TaB in Fm-3m | DFT-r2SCAN | strain ε of the best symmetry-retaining coincidence lattice with ZnO(0001) 0.20 % | minimum matching area on ZnO(0001) within 2% lattice mismatch 9.00 Å² | lattice mismatch strain with ZnO(0001) for the best simple match that retains symmetry 0.20 % | ε_misfit on ZnO(0001) (best simple lattice match) 0.20 %
orthorhombic CaSc2O4 (100)/tetragonal HfO2 (101) interface | r2SCAN+rVV10 | interfacial work of separation 1.12 J/m^2 | shortest interatomic distance across the interface 2.04 angstrom | interface dipole -1.55 eV
ErSi in Cmcm | DFT-r2SCAN | cell volume per atom 20.8 Å³/atom [experiment: volume 20.52 Å³/atom (diffraction)]
InAs/In0.1875Al0.8125As0.6875Sb0.3125 on InP(110) | HSE06 + spin-orbit coupling | electron barrier from InAs into In0.1875Al0.8125As0.6875Sb0.3125 1.02 eV | hole barrier from InAs into In0.1875Al0.8125As0.6875Sb0.3125 0.219 eV | calculated Eg(InAs) 0.375 eV | calculated Eg(In0.1875Al0.8125As0.6875Sb0.3125) 1.61 eV
Mg4Zn4TeS7 in F-43m | DD-r2SCANH with spin-orbit coupling | calculated VBM–CBM gap 3.54 eV
orthorhombic CaTi2O4 (001)/cubic Si (110) interface | r2SCAN+rVV10 | shortest interatomic distance across the interface 2.83 angstrom | interface dipole -2.69 eV
Si0.65625Ge0.34375/Si0.78125Ge0.21875 on Si0.875Ge0.125(001) | HSE06 + spin-orbit coupling | electron barrier from Si0.65625Ge0.34375 into Si0.78125Ge0.21875 -0.0492 eV | hole barrier from Si0.65625Ge0.34375 into Si0.78125Ge0.21875 0.129 eV | calculated Eg(Si0.65625Ge0.34375) 0.936 eV | calculated Eg(Si0.78125Ge0.21875) 1.02 eV
Fm-3m Ir(110) on Fm-3m MgO(100), fit 2 | r2SCAN+rVV10 with HSE06 band edges (remark: this method failed a lab check: a barrier's change between two metals on one substrate) | electron injection barrier 3.41 eV | hole injection barrier 3.28 eV